Simulation summary

hybrid DFT (HSE06) run on V6GeSb (Pm-3), P substituting for Sb, 1 in 4 (remark: doubtful: the cell isn't fully relaxed) finished: ΔE_sub = -1.9 eV
DFT (PBEsol) run on intermetallic TaCuZn2 (P4mm), In substituting for Zn (next to 4 Ta and 8 Zn), 1 in 16 finished: N(E) within ~0.4 eV of E_F = 0.387 states/eV per atom
hybrid DFT (HSE06) run on intermetallic Nb2Co2In(101) slab (P4/mbm), 8.4 Å film finished: N(E) within ~0.2 eV of E_F = 0.393 states/eV per atom
DFT (PBEsol) run on FeSeS (P21/c), neutral S interstitial, 24-atom cell, from the pure elements finished: formation energy E_f = 4.7 eV
DFT (PBEsol) run on strontium stannate(110) slab (Cmcm), 9.2 Å film finished: ionization energy = 5.2 eV [experimental value: SrSnO3 (Pnma): ionisation energy = 7.923 eV (film, 11 nm, in situ UPS)]
DFT (r2SCAN) run on tantalum iridium silicide (TaIrSi) (Pnma), Ag substituting for Ta, 6.25% Ag finished: a-axis lattice constant = 6.399 Å, unit cell dimension b = 3.797 Å, unit-cell edge length c = 7.269 Å, doped-site bond distance d_avg, averaged over the 15 nearest neighbours = 2.968 Å, volume change per atom = 0.324 %
hybrid DFT (HSE06) run on intermetallic MnPt2Cu6(001) slab (C2/m), 11.1 Å film (remark: not the ground state) finished: net magnetization = 0.5 μB per atom
r²SCAN-L run on uranium ruthenium boride (URuB4) (Cmmm) finished: N(E) within ~0.4 eV of E_F = 0.939 states/eV per atom